Simulation summary

| formula | space group | system | experimental value | functional | remark | result |
|---|---|---|---|---|---|---|
| hexagonal gadolinium(III) oxide(0001) slab | - | 17.5 Å thick film | bulk Gd2O3 (Ia-3): band gap = 5.4 eV (at an unstated temperature) | HSE06+D3(BJ) | - | calculated band gap 5.3 eV |
| CoNiSi4(10-10) slab | #166 | 5.4 Å thick film | - | DFT (PBEsol) | - | surface energy 2.0 J/m2 |
| SnGeSSe3 | Pm | - | - | SCAN | doubtful | mean electron effective mass 0.45 m_e |
| Fe2CoNiB2(110) slab | #42 | 5.3 Å thick film | - | DFT (PBEsol) | - | net magnetic moment 0.9 μB/atom |
| ZrTiSe4 | - | 2D sheet | - | DFT (PBEsol) | - | work function 5.3 eV |
| Ti3Ta2Si3 | #40 | - | - | PET-OMAD-S (machine-learned potential) | - | shear modulus (Hill average) 71.84 GPa; Young's modulus (Hill average) 187.5 GPa; Poisson's ratio (Hill average) 0.305 |
| caesium chloride(110) slab | #221 | 16.8 Å thick film | CsCl (Pm-3m): ionisation energy = 7.71 eV (photoelectric threshold) | HSE06@PBE | - | ionization energy 6.4 eV |
| boron monoarsenide | #156 | 2D sheet, 4 layers thick | - | DFT-LDA | doubtful | hole mass (harmonic mean over directions) 0.539 m_e |
| MgCdGa4O8 | #216 | neutral cadmium on the gallium site, 28 atoms/cell | - | DFT (PBEsol) | doubtful: the moment doesn't fit the electron count, so bands are partly filled on this k-mesh | net spin moment of the cell 0.764 μB; largest spin moment on one atom 0.109 μB |
| CdZnSe2(010) slab | #26 | 7.2 Å thick film | bulk CdZnSe2 (alloy, F-43m): band gap = 2.1 eV (experimental value quoted from Adachi's 2009 compilation) | PBEsol+U | - | calculated band gap 1.7 eV |
| copper diphosphide(110) slab | #14 | 10.6 Å thick film | - | DFT (r2SCAN) | - | surface energy 0.8 J/m2 |
| CrMnTe2(11-20) slab | #164 | 8.2 Å thick film | - | DFT-LDA | - | calculated band gap 0.0 eV |
| cadmium metastannate(001) slab | #12 | 14.1 Å thick film | - | LAK | - | ionization energy 7.3 eV |
| TiCu2 | - | (001)-oriented film, film thickness ~9 Å, plane indexed on the ordered lattice, Ru replacing the outermost Cu atoms | - | optB88-vdW | - | density of states within about 0.2 eV of the Fermi level 0.838 states/eV per atom |
| GaAlNP(11-20) slab | #156 | 7.0 Å thick film | - | PET-OMat-S (machine-learned potential) | - | surface energy 0.4 J/m2 |
| stannic sulfide(001) slab | #227 | 7.8 Å thick film | SnS2 (P-3m1): band gap = 2.1 eV (n-type) | DFT (PBEsol) | - | calculated band gap 1.0 eV |
| Ti4InAlC2 | #187 | silicon dopant on an aluminum site, 1 out of 4 | - | DFT-LDA | - | substitution energy -0.6 eV |
| B8As4BiSb3 | I-4m2 | - | - | DFT (PBEsol) | doubtful: it includes the strain energy of another functional's geometry | energy of mixing from B2AsSb and B2AsBi in the P-4m2 structure 2.904 meV/atom |
| PtCuAl4(100) slab | #97 | 9.1 Å thick film | - | DFT (PBEsol) | - | work function 4.2 eV |
| CrCo3O8 | R-3m | sheet, 2 layers | - | PBE+D3(BJ) | doubtful: differences from other cells or methods may come from unequal k-meshes, smearings or other settings | spin polarisation near the Fermi level -26.29 % |
| zinc-blende ScN | F-43m | neutral N vacancy, 32-atom cell | undoped ScN (Fm-3m): band gap = 0.9 eV | DFT (r2SCAN) | - | calculated widest gap near the Fermi level 1.383 eV; calculated gap between filled and empty levels 0.000 eV |
| Ge2BiSbTe5(010) slab | #8 | 12.3 Å thick film | - | DFT (PBEsol) | - | calculated band gap 0.7 eV |
| Sc4AlGaN6 | C2/m | - | - | vdW-DF-cx | - | calculated smallest direct gap 1.508 eV |
| Sc3Al2N5 | #12 | - | - | DFT (PBEsol) | - | calculated band gap 0.5 eV |